According to PET-MAD-S 1.6+D3(BJ) (machine-learned potential), tetragonal SrAgTeF in P4/nmm has a V/N of 22.3 Å³/atom.
At the hybrid DFT (HSE06) level, orthorhombic Sr2NiRu3Ge4 in C222 shows a V/N of 18.8 Å³/atom.
At the PET-OMat-S (machine-learned potential) level, orthorhombic Hf4Zr2FeAs2 in Amm2 shows a V/N of 19.0 Å³/atom.
According to r²SCAN+rVV10, LaPtPd4 in Cmmm has a V/N of 18.2 Å³/atom.
At the r²SCAN+D3(BJ) level, monoclinic La2GeBr2 in C2/m shows a V/N of 33.4 Å³/atom.
According to DFT (r2SCAN), orthorhombic Ti4CoNi in Cmmm (remark: doubtful: a missing or small moment may come from starting with too little spin, or none) has a V/N of 14.3 Å³/atom.
According to MACE-MPA-0 (machine-learned potential), Ti6VFe2Pt3N3 in C2/m has a V/N of 12.8 Å³/atom.
Experimentally, KCNS (Pbcm) has a volume of 20.93 Å³/atom (diffraction). At the DFT (PBEsol) level, orthorhombic KCNS in Pbcm shows a V/N of 20.3 Å³/atom.
At the DFT (PBEsol) level, orthorhombic Ru2SnPb3 in Fmm2 shows a V/N of 20.8 Å³/atom.
At the AM05 level, tetragonal InGe in P4/mmm (remark: doubtful: it relaxed to a cell whose proportions differ from the given one's by over 8%) shows a V/N of 21.7 Å³/atom.
As measured, Ag2HgI4 (I-4) has a volume of 36.01 Å³/atom (diffraction). At the hybrid DFT (HSE06) level, tetragonal Ag2HgI4 in I-42m shows a V/N of 39.9 Å³/atom.
According to DFT (PBEsol), Co4Pt6Ni2Cu3Au in P1 has a V/N of 13.0 Å³/atom.